Calculated properties

Calculations on MgCd2ZnO4 [Amm2] (-1.2% biaxial strain in the (001) plane) with MACE-MPA-0 (machine-learned potential) yield a V/N of 14.4 Å³ per atom.

Calculations on the lead titanium tantalum oxide Pb<sub>2</sub>TiTaO<sub>6</sub> [Fm-3m, #225] (at a pressure of 4 GPa) with r2SCAN meta-GGA yield a V/N of 12.6 Å³ per atom.

Calculations on intermetallic Ta<sub>2</sub>NbCo<sub>9</sub> [P4/mmm, #123] with SevenNet-0 (machine-learned potential) yield a V/N of 12.1 Å³ per atom.

With GGA-PBEsol, we obtain for the gold indium antimonide Au<sub>2</sub>In<sub>3</sub>Sb [R3m, #160] (under biaxial strain of -0.75% in the (0001) plane) a V/N of 23.8 Å³ per atom.

Calculations on A15 Nb<sub>3</sub>Ir (under biaxial strain of +2.4% in the (001) plane) with PET-OMAD-S (machine-learned potential) yield a V/N of 17.2 Å³ per atom. Experimentally, unstrained Nb3Ir (Pm-3n) has a volume of 16.89 Å³/atom (diffraction).

With SevenNet-0 (machine-learned potential), we obtain for ordered GeS<sub>1.25</sub>Se<sub>0.75</sub> [Cm, #8] a V/N of 21.7 Å³ per atom.

With GGA-PBEsol, we obtain for β-Mg<sub>3</sub>As<sub>2</sub> a V/N of 21.0 Å³ per atom. In the lab, Mg3As2 (Pn-3m) shows a volume of 22.70 Å³/atom (diffraction).

Calculations on Ru4GeSi3 [R3] (+2.4% uniaxial strain along [0001]) with PET-OMat-S (machine-learned potential) yield a V/N of 13.8 Å³ per atom.

Calculations on ordered Ga<sub>0.2</sub>Al<sub>0.8</sub>As [R3m, #160] (uniaxially strained by +1.2% along [0001]) with GFN1-xTB (tight binding) yield a V/N of 22.3 Å³ per atom.

Calculations on PtTe2 [P-3m1] (-0.5% biaxial strain in the (10-10) plane) with GGA-PBE yield a V/N of 25.8 Å³ per atom. In experiments on unstrained PtTe2 (P-3m1), the volume is 24.43 Å³/atom (diffraction).

Calculations on lisitsynite (KBSi<sub>2</sub>O<sub>6</sub>) (uniaxially strained by -1.5% along [001]) with GGA-PBEsol yield a V/N of 12.2 Å³ per atom. Measurements on unstrained KBSi2O6 (P212121) find a volume of 12.23 Å³/atom (diffraction).

With GGA-PBE, we obtain for rocksalt CdTe [Fm-3m, #225] a V/N of 28.7 Å³ per atom. In the lab, CdTe (F-43m) shows a volume of 34.01 Å³/atom (diffraction).

Calculations on Ti2ZnSn [Pmmm] (at 3 GPa) with r2SCAN+rVV10 yield a V/N of 16.5 Å³ per atom.

Calculations on orthorhombic ZnSnN<sub>2</sub> [Pna2<sub>1</sub>, #33] with SevenNet-l3i5 (machine-learned potential) yield a V/N of 14.0 Å³ per atom.

With r2SCAN meta-GGA, we obtain for TaMo [Cmmm] a V/N of 16.7 Å³ per atom.

Calculations on the tin silicide Sn<sub>7</sub>Si<sub>5</sub> [Cm, #8] with SevenNet-0 (machine-learned potential) yield a V/N of 28.8 Å³ per atom.

With r2SCAN meta-GGA, we obtain for intermetallic AlCu [P4/mmm, #123] a V/N of 13.0 Å³ per atom. In the lab, AlCu (C2/m) shows a volume of 14.03 Å³/atom (diffraction).

With GGA-PBEsol, we obtain for the ruthenium cobalt nickel silicide RuCoNiSi<sub>6</sub> [Imm2, #44] a V/N of 13.4 Å³ per atom.

With GGA-PBE, we obtain for intermetallic TiFeSn<sub>3</sub> [Cmce, #64] a V/N of 20.2 Å³ per atom.

Calculations on intermetallic Ag<sub>5</sub>PdSn<sub>2</sub> [Pmm2, #25] with SevenNet-l3i5 (machine-learned potential) yield a V/N of 18.9 Å³ per atom.

With MACE-MPA-0 (machine-learned potential), we obtain for L10 PtFe a V/N of 14.5 Å³ per atom. Measurements on it find a volume of 13.80 Å³/atom (diffraction).

Calculations on Fe6PtNi [P4/mmm] (-1% biaxial strain in the (001) plane) with PET-OMat-S (machine-learned potential) (remark: doubtful: it relaxed to a cell whose proportions differ from the given one's by over 8%) yield a V/N of 12.2 Å³ per atom.

With PBE+D3(BJ), we obtain for MoSSe [P-3m1] (+1.5% uniaxial strain along [0001]) a V/N of 18.7 Å³ per atom.

Calculations on YBi<sub>2</sub>O<sub>4</sub>Cl [P4/mmm, #123] (uniaxially strained by +2.25% along [001]) with PET-MAD-S 1.6 (machine-learned potential) yield a V/N of 17.0 Å³ per atom. Measurements on unstrained YBi2O4Cl (P4/mmm) find a volume of 16.46 Å³/atom (diffraction).

With PBE+U, we obtain for the scandium nickel oxide ScNi<sub>2</sub>O<sub>4</sub> [P-1, #2] a V/N of 9.9 Å³ per atom.

With PET-MAD-S 1.6 (machine-learned potential), we obtain for the cadmium mercury zinc sulfide CdHgZnS<sub>3</sub> [P3m1, #156] (under biaxial strain of +1% in the (0001) plane) a V/N of 23.9 Å³ per atom.

Calculations on Hg<sub>4</sub>S<sub>2</sub>SeTe [P3m1, #156] with r2SCAN meta-GGA yield a V/N of 29.3 Å³ per atom.

With SevenNet-0 (machine-learned potential), we obtain for the zirconium tantalum carbide ZrTaC<sub>2</sub> [P4/mmm, #123] a V/N of 12.1 Å³ per atom.

With r2SCAN meta-GGA, we obtain for CoCuSbP [P3m1, #156] (under biaxial strain of -1% in the (11-20) plane) a V/N of 15.5 Å³ per atom.

With SevenNet-l3i5 (machine-learned potential), we obtain for Nb<sub>2</sub>CN [R-3m, #166] (under biaxial strain of +3.6% in the (0001) plane) a V/N of 11.6 Å³ per atom.

Calculations on KScSiO4 [P63] with SevenNet-l3i5 (machine-learned potential) yield a V/N of 17.5 Å³ per atom.

With GGA-PBEsol, we obtain for ordered Cd<sub>0.5</sub>Zn<sub>0.5</sub>Te [R3m, #160] (under biaxial strain of -4.5% in the (0001) plane) a V/N of 29.0 Å³ per atom.